DFT (r2SCAN) predicts that Ti₇Ba₂O₁₆ (No. 148) has a cell volume per atom of 11.1 Å3/atom.
r²SCAN+rVV10 gives AgCsCl₂ (No. 63) a cell volume per atom of 29.0 Å3/atom. Measurements on it find a volume of 29.84 Å³/atom (diffraction).